r²SCAN+rVV10 gives monoclinic ordered Sn₀.₂Ge₀.₈Se₀.₂Te₀.₈ [No. 8] (remark: doubtful) an effective mass of electrons of 0.22 m₀.
PET-OMAD-S (machine-learned potential) gives monoclinic Si₈C₇Ge [No. 6] (ε_[010] = +0.75%, uniaxial) a strain energy per atom of 0.686 meV per atom and a uniaxial normal stress (compression negative) of 2.525 GPa.
DFT-PBE predicts that rhombohedral Al₄YN₅ [No. 166] (ε_biax = +2% in the (101̄0) plane, all other strains zero) has a strain energy per atom of 12.61 meV per atom and an average in-plane stress (σxx + σyy)/2 (tensile > 0) of 10.18 GPa.
DFT-r2SCAN gives C14 Laves phase NbFe2 [P63/mmc] an average DOS within approximately ±0.4 eV of the Fermi level of 0.960 states/eV per atom, a spin polarization around the Fermi energy of 24.42 % and a maximum local spin moment of 2.453 μB.
DFT-PBEsol predicts that AuCu3-type Pd₃Sc (remark: without LO-TO splitting) has a maximum zone-center phonon frequency (no LO-TO splitting) of 218 1/cm.
PET-OMat-S (machine-learned potential) predicts that trigonal SnMgAu₂La₂ [No. 156] has a ΔEf of -0.7 eV atom⁻¹.
DFT-PBEsol gives tetragonal ordered Mg₀.₂₅Zn₀.₇₅Te [No. 121] (uniaxial ε_[110] = +1.6%, ε⊥ = 0) a calculated Eg (direct) of 1.300 eV. In the lab, unstrained Mg0.25Zn0.75Te (alloy, F-43m) shows a band gap of 2.4 eV (UV-vis-NIR transmittance).
DFT (LDA) gives antifluorite SnMg₂ [No. 225] an incompressibility of 50 GPa. Experimentally, SnMg2 (Fm-3m) has a bulk modulus of 41 GPa.
DFT (LDA) gives tetragonal ordered SnS₀.₅Se₀.₅ [No. 123] (at p = 2 GPa) a unit-cell parameter a of 4.065 Å, a lattice parameter c of 5.750 Å, a crystallographic density Dx of 6.090 g/cc, an average nearest-neighbour interatomic distance of 2.874 Å and an average nearest-neighbor distance at the 6-coordinate Sn site of 2.875 Å.
PET-OMat-S (machine-learned potential) gives cubic ScAlO₃ [No. 221] a V/N of 10 Å³/atom. Measurements on ScAlO3 (Pnma) find a volume of 9.30 Å³/atom (293 K, diffraction).
r²SCAN+rVV10 predicts that trigonal Al₃AgNi [No. 156] (biaxially strained by +2.4% in the (0001) plane) has an average DOS within approximately ±0.4 eV of the Fermi level of 0.203 states/eV per atom, a strain energy per atom of 14.66 meV per atom and an average in-plane stress (σxx + σyy)/2 (tensile > 0) of 6.129 GPa.
DFT-PBEsol gives rhombohedral MnLiF₃ [No. 148] (ε_biax = -1.5% in the (112̄0) plane, all other strains zero) a calculated energy band gap of 2.7 eV.
PET-OMAD-S (machine-learned potential) predicts that tetragonal ordered InP₀.₂₅As₀.₅Sb₀.₂₅ [No. 121] has an incompressibility of 54 GPa.
PET-OMat-S+D3(BJ) (machine-learned potential) predicts that trigonal CaMg₂AsBi [No. 156] has a ΔEf of -0.7 eV atom⁻¹.
MACE-MPA-0 (machine-learned potential) gives tetragonal Cr₄ZnCuO₈ [No. 119] (biaxially strained by +2.4% in the (100) plane) a V/N of 11 Å³/atom.
WC gives YAlN2 [C2/m] a calculated energy band gap of 2.0 eV.
PBE+D3(BJ) predicts that tetragonal ordered Cd₀.₅Hg₀.₅BrI [No. 115] (ε_[110] = +0.5%, uniaxial) has a strain energy per atom of 0.015 meV per atom and a uniaxial normal stress (compression negative) of 0.035 GPa.
r²SCAN+rVV10 gives trigonal Ga₂B₄N₃P₃ [No. 156] an average DOS within approximately ±0.4 eV of the Fermi level of 0.163 states/eV per atom.
DFT (LDA) predicts that AlB3N4 [P-4m2] (+3% biaxial strain in the (110) plane, other dimensions held) has an effective mass of electrons of 0.48 m₀.
DFT-PBEsol gives Ta [Im-3m] an elastic tensor component C44 of 75.03 GPa, a νH of 0.355, a polycrystalline longitudinal sound velocity of 4.188 km/s, a polycrystalline shear wave velocity of 1.983 km/s and a Debye temperature derived from elastic moduli of 255.1 K. Experiment gives it a C44 of 82 GPa (bcc), a Poisson's ratio of 0.35 (bcc, soft annealed), a longitudinal speed of sound of 4.14 km/s, a transverse speed of sound of 2.09 km/s (polycrystal) and a Debye temperature of 230 K (approximate value).
DFT-PBE predicts that trigonal Ti₂Mo₂CN₃ [No. 156] has an average DOS within approximately ±0.2 eV of the Fermi level of 0.541 states/eV per atom, a spin polarization around the Fermi energy of -21.31 % and a maximum local spin moment of 0.463 μB.
AM05 gives In4O4SeS [P-6m2] a ΔEf of -1.2 eV atom⁻¹.
PET-OMat-S (machine-learned potential) predicts that tetragonal Co₃Ru₃TiTa [No. 99] has a V/N of 13 Å³/atom.
PET-OMat-S (machine-learned potential) gives monoclinic Ni₂Co₂RuFe [No. 6] (ε_[010] = +2%, uniaxial) a strain energy per atom of 2.865 meV per atom and a uniaxial normal stress (compression negative) of 3.881 GPa.
DFT-r2SCAN gives cubic AuNa₃ [No. 225] an average DOS within approximately ±0.2 eV of the Fermi level of 0.275 states/eV per atom and an avg. Fermi velocity vF of 8.271 10⁵ m/s.
DFT-PBE predicts that cubic Co₂FeSi [No. 225] (biaxially strained by -1% in the (001) plane) has an average DOS within approximately ±0.2 eV of the Fermi level of 0.780 states/eV per atom, an avg. Fermi velocity vF of 2.857 10⁵ m/s, a spin polarization around the Fermi energy of -54.06 % and a maximum local spin moment of 2.823 μB. As measured, unstrained Co2FeSi (L2_1 full Heusler, Fm-3m) has an ordered moment of 2.6 μB (for Fe, 300 K, XMCD at L2).
SevenNet-l3i5 (machine-learned potential) gives SiZr3O8 [Pmm2] a V/N of 11 Å³/atom.
GFN1-xTB (tight binding) predicts that WMo3S8 [Imm2] (+0.8% biaxial strain in the (010) plane) (remark: doubtful: it relaxed to a cell whose proportions differ from the given one's by over 8%) has an effective mass of electrons of 0.80 m₀.
DFT-PBE gives rhombohedral AlGaO₃ [No. 148] (biaxially strained by +1.6% in the (0001) plane) a strain energy per atom of 7.091 meV per atom and an average in-plane stress (σxx + σyy)/2 (tensile > 0) of 7.382 GPa.
PBEsol+D3(BJ) predicts that rhombohedral ordered AlAs₀.₅Sb₀.₅ [No. 160] (+2.4% [0001]/[11̄00] shear strain) has a calculated Eg (direct) of 0.572 eV.
SevenNet-0 (machine-learned potential) gives tetragonal Co₉NbTa₂ [No. 123] (uniaxial ε_[110] = +1.5%, ε⊥ = 0) a strain energy per atom of 2.584 meV per atom and a uniaxial normal stress (compression negative) of 4.428 GPa.
DFT-PBEsol gives Bi₂Cs₃Br₉ perovskite (ε_[11̄00] = +3%, uniaxial) a V/N of 39 Å³/atom. When unstrained Bi2Cs3Br9 (P-3m1) is measured, the volume is 38.79 Å³/atom (diffraction).